Q: What does HSE06 give for HfAl2F8 [C2/m]?
A: The calculated energy band gap is 3.87 eV.

Q: What does MGGAC give for MgMnCl4 [P2/m]?
A: The calculated energy band gap is 3.62 eV.

Q: What does r²SCAN+rVV10 give for Al3B3N4As2 [P3m1] (on the lattice of Al3B3N4P2)?
A: The calculated energy band gap is 0.00 eV.

Q: What does HSE12s give for Lu4ZrAg5 [P4/mmm]?
A: The calculated energy band gap is 0.00 eV.

Q: What does GLLB-SC give for AgAlO2 [Pna21] (+1% biaxial strain in the (001) plane, other dimensions held)?
A: The calculated energy band gap is 2.34 eV.
As measured, unstrained AgAlO2 (Pna21) has a band gap of 2.95 eV (powder).

Q: What does HSE06 give for In2Ga3P4Sb [Cm, #8] (+2.4% uniaxial deformation along [010], cell otherwise fixed)?
A: The calculated energy band gap is 1.39 eV.

Task: estimate the HSE06 result for Ba2CoUO6 [Fm-3m] (remark: doubtful).
Answer: calculated energy band gap 0.00 eV

Q: What does AM05 give for Ca4H6BrCl [C2/m, #12]?
A: The calculated energy band gap is 1.38 eV.

Task: estimate the r2SCAN result for TiNiAl6 [C2] (-0.8% uniaxial strain along [100]).
Answer: calculated energy band gap 0.00 eV

Task: estimate the HSE06 result for BaIn2O4 [P2_1/m, #11] ((100)-plane biaxial strain: +0.8%).
Answer: calculated energy band gap 3.64 eV
Measurements on unstrained BaIn2O4 (monoclinic, P21/c) find a band gap of 2.8 eV (powder, diffuse reflectance).

Task: estimate the AM05 result for TaNbCN [R-3m, #166].
Answer: calculated energy band gap 0.00 eV

Q: What does r²SCAN+D3(BJ) give for CCl3F3Ge [C2/m, #12] (+3% uniaxial deformation along [100], cell otherwise fixed)?
A: The calculated energy band gap is 5.27 eV.

Task: estimate the HSE06+D3(BJ) result for SbOCl3 [C2/m, #12].
Answer: calculated energy band gap 2.85 eV

Task: estimate the TPSS result for SrCa2MoN4 [Pmn21] (at 8 GPa).
Answer: calculated energy band gap 2.62 eV

Task: estimate the SOGGA result for Ni8As2P [C2/m, #12] ((001)-plane biaxial strain: -0.8%).
Answer: calculated energy band gap 0.00 eV

Q: What does HSE06 give for FeCuSi [Cmcm] (at 4 GPa)?
A: The calculated energy band gap is 0.00 eV.